First-principles data

When LaRu2P2(101) [I4/mmm, tetragonal] (11.3 Å thick) is calculated with LDA, the work function is 4.9 eV.
Experiment gives bulk ZnS (β, zincblende, F-43m) a band gap of 3.84 eV. We ran HSE06@PBE on the (110) surface of zinc-blende ZnS [F-43m] (9.5 Å film) and found that its calculated smallest direct gap is 3.617 eV.
Experimentally, In0.5Ga0.5N (alloy, wurtzite, P63mc) has a band gap of 1.75 eV (film, 295 K, optical absorption). When ordered In0.5Ga0.5N [Cm, monoclinic] is calculated with RPBE, the calculated band gap is 0.6 eV.
When the (100) surface of orthorhombic OsB2 [Pmmn] (7.2 Å film) is calculated with PET-OMAD-S (machine-learned potential), the surface energy is 2.7 J/m2.
We ran PBE on TiGeO4(010) [Cmmm, orthorhombic] (13.0 Å thick) and found that its surface energy is 0.7 J/m2.
We ran PBE+D3(BJ) on a 2D sheet of CdCl2 [R-3m, rhombohedral] (3 monolayers) and found that its mean distance to the nearest neighbour is 2.656 Å, its height between the outermost atoms is 14.69 Å and its mean spacing of the layers is 5.887 Å.
When Ge3Si5 [R3m] is calculated with PBEsol, the calculated widest gap near the Fermi level is 0.404 eV and the calculated gap between filled and empty levels is 0.404 eV.
When LiO (P63/mmc) is measured, the volume is 8.37 Å³/atom (diffraction). When Föppl-structure LiO is calculated with PBE+D3(BJ), the volume is 8 Å³/atom.
We ran PBEsol on FePtSi4 [R-3m, rhombohedral] and found that its formation energy is -0.5 eV/atom.
We ran MACE-MPA-0+D3(BJ) (machine-learned potential) on a neutral Ga monovacancy (V_Ga) (site 2 of 3) in InGa3Al2N6 [P3m1, trigonal] (36-atom host supercell, chemical potentials taken from the elemental phases) and found that its formation energy is 7.0 eV.
We ran WC on Ga2CO [R3m, rhombohedral] (remark: doubtful: it includes the strain energy of another functional's geometry) and found that its formation energy is -0.5 eV/atom.
We ran PBEsol on a neutral Zn vacancy (site 2 of 4) in Zn4S3Se [P3m1] (32-atom cell, from the pure elements) (remark: doubtful: it includes the strain energy of another functional's geometry) and found that its formation energy is 3.8 eV.
When the (11-20) surface of CoAuAl3 [P3m1] (8.2 Å film) is calculated with LDA, the work function is 4.9 eV.
When MnP-type VS(100) (5.8 Å thick) is calculated with SevenNet-0 (machine-learned potential), the surface energy is 1.0 J/m2.
Measurements on undoped ZnGeP2 (chalcopyrite, I-42d) find a band gap of 2.2 eV (0 K, direct). We ran HSEsol on a neutral P monovacancy (V_P) in chalcopyrite ZnGeP2 (supercell size: 32 atoms) (remark: doubtful: the moment doesn't fit the electron count, so bands are partly filled on this k-mesh) and found that its calculated widest gap near the Fermi level is 0.859 eV, its calculated gap between filled and empty levels is 0.000 eV, its net spin moment of the cell is 0.750 μB and its largest spin moment on one atom is 0.107 μB.
When a neutral S monovacancy (V_S) in ordered CdSe0.5S0.5 [P-4m2, tetragonal] (supercell size: 32 atoms) is calculated with WC, the calculated widest gap near the Fermi level is 1.565 eV and the calculated gap between filled and empty levels is 1.565 eV.
When Te substituting for Se (Te_Se) (site 4 of 4) in ordered In0.75Ga0.25Se [P3m1, trigonal] (1 out of 16) is calculated with SevenNet-l3i5+D3(BJ) (machine-learned potential), the substitution energy is 0.5 eV.
Experimentally, KF (Fm-3m) has a band gap of 10.8 eV. When rock-salt KF is calculated with HSE06, the calculated band gap is 8.3 eV.
We ran PBE on Ti substituting for Lu (Ti_Lu) in LuScB2O6 [R-3, rhombohedral] (1 out of 4) and found that its net spin moment of the cell is 0.999 μB and its largest spin moment on one atom is 0.886 μB.
When a film, in (001) orientation, of NiSi (t ≈ 11 Å, outermost Ni atoms replaced with Co) is calculated with PBE, the density of states within about 0.2 eV of the Fermi level is 0.376 states/eV per atom.
We ran HSE06@PBE on a 2D sheet of ordered InSe0.5S0.5 [Cm, monoclinic] (1 monolayer) and found that its calculated band gap is 2.5 eV.
When ordered NaBiSe1.5S0.5 [Imm2, orthorhombic] is calculated with SevenNet-l3i5 (machine-learned potential), the volume is 26 Å³/atom.
Experimentally, bulk PbO (phase not stated) has a band gap of 2.8 eV. When a 2D sheet of PbO [Pmn21, orthorhombic] (4 monolayers) is calculated with r2SCAN+rVV10, the calculated band gap is 2.1 eV.
When Au6Ag [C2/m, monoclinic] is calculated with PBEsol, the volume is 17 Å³/atom.
When Cl substituting for Se (Cl_Se) (site 4 of 4) in TaWSe4 [P-3m1, trigonal] (1 out of 24) is calculated with rev-vdW-DF2, the substitution energy is -1.0 eV.
When cubic CsPbBr3 [Pm-3m] is calculated with r2SCAN, the electron effective mass is 0.23 m_e.
We ran PBEsol on a sheet of SnPbSe2 and found that its energy of mixing from SnSe and PbSe as such sheets is 2.043 meV/atom.
When ordered Mg0.8Zn0.2O(110) [C2/m, monoclinic] (11.3 Å thick) is calculated with PBE, the electron affinity is 3.3 eV.
We ran PBEsol on AlInO3 [R3c, rhombohedral] and found that its electron effective mass is 0.29 m_e.
We ran PET-OMat-S (machine-learned potential) on Au9HgSn2 [C2] and found that its volume is 19 Å³/atom.
In the lab, NbSe2 (P63/mmc) shows a work function of 5.9 eV. When a sheet of 3R-NbSe2 [R3m] (1 layer) is calculated with LDA, the work function is 5.8 eV.
We ran PBE+D3(BJ) on ordered Ga0.4Al0.6As0.8Sb0.2(11-20) [R3m, rhombohedral] (4.1 Å thick) (remark: doubtful: it includes the strain energy of another functional's geometry) and found that its surface energy is 0.7 J/m2.